Simulation summary

With HSE06@PBE, we obtain for YGe2SbTe5 [No. 156] (+0.8% uniaxial strain along [0001]) a calculated smallest direct gap of 0.844 eV. Calculations on beta-NaFeO2-type MgSiN2 (+6.75% shear strain between [010] and [001]) with HSE06+D3(BJ) yield a calculated smallest direct gap of 6.013 eV. In the lab, MgSiN2 (Pna21) shows a smallest direct gap of 6.35 eV (film, optical transmittance). Calculations on a free-standing 2D crystal of Ga6TeSe2S3 (+0.8% uniaxial strain along a shortest lattice vector) with HSE06@PBE yield a calculated smallest direct gap of 2.665 eV. With PBE, we obtain for AlInPAs [No. 9] a calculated smallest direct gap of 1.290 eV. With PBEsol+D3(BJ), we obtain for Ga6AlP2As5 [Cm] a calculated smallest direct gap of 1.160 eV. Calculations on Ba3ZrTi2O9 [P4/mmm] (+3% shear strain between [100] and [001]) with HSE06 yield a calculated smallest direct gap of 3.303 eV. Calculations on SbAlSe2Te [No. 160] with PBE+D3(BJ) yield a calculated smallest direct gap of 0.469 eV. With HSE06, we obtain for TiSrO3 [No. 221] (on the lattice of SrMnO3) a calculated smallest direct gap of 3.853 eV. In experiments on unstrained TiSrO3 (cubic perovskite, Pm-3m), the smallest direct gap is 3.77 eV (single crystal, 300 K, spectroscopic ellipsometry).